{"formula": "HfZr2Mn8Al", "sg": "Cm, No. 8", "xc": "r2SCAN meta-GGA", "average volume per atom [A^3/atom]": 16}
{"formula": "GaGeO3", "sg": "P-31m, No. 162", "xc": "HSE06 hybrid DFT", "calculated bandgap energy [eV]": 3.9}
{"formula": "In2GeTe", "sg": "I-42d", "case": "(110) surface", "xc": "r2SCAN+rVV10", "ionization potential [eV]": 4.8}
{"formula": "EuMgPd", "sg": "Pnma, No. 62", "xc": "r2SCAN meta-GGA", "compression modulus [GPa]": 53}
{"formula": "Sc2Pd3Sn", "sg": "P-3m1", "xc": "r2SCAN meta-GGA", "average volume per atom [A^3/atom]": 18}
{"formula": "C40 VSi2", "xc": "revTPSS", "calculated bandgap energy [eV]": 0.0, "measured": "band gap 0 eV (a metal, no gap)"}
{"formula": "La3ScO6", "sg": "R-3, No. 148", "case": "Zn at an interstitial site", "xc": "r2SCAN, against HSE06's band edges", "donor depth below Ec [eV]": 1.83, "defect acceptor level above the valence band edge [eV]": 4.74, "trap depth of the deepest defect level, relative to the nearest band edge [eV]": 1.83}
{"formula": "chalcopyrite CuGaTe2", "xc": "DFT (PBEsol)", "net magnetic moment μ [μB/atom]": 0.0}
{"formula": "K4Pt2C4H", "sg": "Cm, No. 8", "xc": "r2SCAN+rVV10", "formation energy [eV/atom]": -0.1}
{"formula": "BiMg4Al3Cr4S16(11-1) surface", "sg": "P2/m, No. 10", "xc": "r2SCAN meta-GGA", "surface energy [J m-2]": 0.7}
{"formula": "Cu2O", "sg": "Fm-3m, No. 225", "xc": "r2SCAN meta-GGA", "formation energy [eV/atom]": 0.1, "measured": "Cu2O (cubic, Pn-3m): formation enthalpy -168.6 kJ/mol, or -0.5825 eV/atom"}
{"formula": "B8 AlP", "case": "O at an interstitial site", "xc": "r2SCAN meta-GGA", "binding energy for single-O insertion [eV]": 2.50, "lattice volume expansion due to a single oxygen interstitial [Å³]": 11.2, "change in total magnetic moment of the cell on adding one O atom [Bohr magnetons]": 0.00}
{"formula": "MoCo(0001) surface", "sg": "R-3m, No. 166", "xc": "r2SCAN meta-GGA", "remark": "on the Mo side of (0001), with the saddle 0.47 eV below the gas", "DFT-r2SCAN reaction barrier for H2O dissociation starting from the free molecule and clean surface [eV]": 0.00}
{"formula": "Ca8Pt7CF48", "sg": "R-3", "xc": "r2SCAN0", "mass density [g cm⁻³]": 4.78, "energy above the convex hull of competing phases [meV atom⁻¹]": 100}
{"formula": "Sc2Cu5Ga3", "sg": "Cmc21", "xc": "r2SCAN meta-GGA", "formation energy [eV/atom]": -0.3}
{"formula": "Ca2RhCu2", "sg": "Immm, No. 71", "xc": "r2SCAN meta-GGA", "formation energy [eV/atom]": -0.2}
{"formula": "Nb4GaB", "sg": "P4/mcc, No. 124", "xc": "r2SCAN meta-GGA", "average volume per atom [A^3/atom]": 15}
{"formula": "Ho3GaS6", "sg": "Cmc2_1, No. 36", "xc": "r2SCAN meta-GGA", "remark": "4f levels left out", "calculated smallest direct band-gap energy Eg,dir [eV]": 2.52, "measured": "band gap 3.03 eV (powder, optical absorption edge)"}
{"formula": "Ag2Al2TeSe3", "sg": "C2, No. 5", "xc": "HSEsol", "calculated bandgap energy [eV]": 2.1}
{"formula": "In6Se7", "sg": "P2_1/m, No. 11", "xc": "r2SCAN+rVV10", "elongation of the equilibrium crystal shape": 1.06, "flatness of the Wulff construction": 1.29, "dominant facet family's share of the equilibrium crystal shape (ECS) area [%]": 26, "average surface energy of the equilibrium crystal shape [J m-2]": 0.424, "formation energy E_f of 5 nm NPs [eV/atom]": -0.555, "particle sphericity from the Wulff construction": 0.91}
{"formula": "CdAlSbTe(010) surface", "sg": "Pmn2_1, No. 31", "xc": "r2SCAN meta-GGA", "surface energy [J m-2]": 0.2}
{"formula": "pseudobrookite-type Al2TiO5(011) surface", "xc": "the study of adsorption in HSE06+D4 (starting from r2SCAN's structures)", "E_ads of CO (HSE06+D4) [eV]": -0.47}
{"formula": "Cu2SiS3", "sg": "Imm2", "xc": "r2SCAN meta-GGA", "average volume per atom [A^3/atom]": 17}
{"formula": "Ba7Bi4O", "sg": "C2/m, No. 12", "xc": "r2SCAN+rVV10", "net magnetic moment μ [μB/atom]": 0.0}
{"formula": "SiBr3F", "sg": "Pnma, No. 62", "xc": "HSE06 hybrid DFT", "calculated bandgap energy [eV]": 5.8}
{"formula": "Cu2CdGeTe2S2(100) surface", "sg": "C2, No. 5", "xc": "r2SCAN meta-GGA", "remark": "may be polar", "surface energy [J m-2]": 0.7}
{"formula": "Ti2TaSi6", "sg": "C222, No. 21", "xc": "r2SCAN meta-GGA", "mass density [g cm⁻³]": 5.82, "energy above the convex hull of competing phases [meV atom⁻¹]": 10, "cohesive energy [eV/atom]": 5.55, "Fermi-level density of states [per eV per atom]": 0.27}
{"formula": "Mg3CdSe4", "sg": "Pmn21", "xc": "r2SCAN+rVV10", "G [GPa]": 16, "tensile modulus [GPa]": 43}
{"formula": "ScAg2(110) surface", "sg": "I4/mmm, No. 139", "xc": "r2SCAN+rVV10", "work function [eV]": 4.2}
{"formula": "SrTiO3", "sg": "R3m, No. 160", "xc": "r2SCAN for the defects, against the other code's G0W0 band edges", "p-type pinning energy E_pin(p) − E_VBM(G₀W₀) [eV]": 1.22}
{"formula": "Pd2PtP", "sg": "Pnma", "xc": "r2SCAN meta-GGA", "formation energy [eV/atom]": -0.4}
{"formula": "VB3", "sg": "C2/m, No. 12", "xc": "r2SCAN meta-GGA", "compression modulus [GPa]": 275}